First-principles data

Al4Se3S, sheet
functional: DFT (PBE)
remark: doubtful
average electron effective mass: 0.50 m_e

GeMg2Se3 in P-3m1
functional: hybrid DFT (HSE06)
calculated energy gap: 1.50 eV

germanium monotelluride, sheet
functional: HSE06@PBE
calculated energy gap: 0.86 eV

wurtzite InP in P63mc
functional: hybrid DFT (HSE06)
calculated minimum vertical band gap: 1.284 eV
observed: InP (P63mc): band gap = 1.42 eV (nanostructure, 300 K, photoluminescence)

LuPtSn2 in P4/mmm
functional: DFT (PBEsol)
cell length a: 4.395 Å
cell length c: 4.255 Å
mass per unit volume: 12.27 g/cm3
⟨dNN⟩: 3.059 Å

barium hexafluorotitanate in P2/m
functional: DFT (PBE)
E_form: -3.20 eV/atom

fluorite-type stannic oxide in Fm-3m
functional: DFT (PBEsol)
total energy with respect to the P63/mmc structure: -311.8 meV/atom

Ga5AlSb6 in P3m1, +1.5% biaxial strain parallel to (11-20)
functional: DFT (r2SCAN)
cell length a: 4.389 Å
cell length c: 21.54 Å
mass per unit volume: 5.172 g/cm3
⟨dNN⟩: 2.670 Å
min. Ga–1NN distance: 2.669 Å
longest Ga–X distance (X = first-shell neighbor): 2.692 Å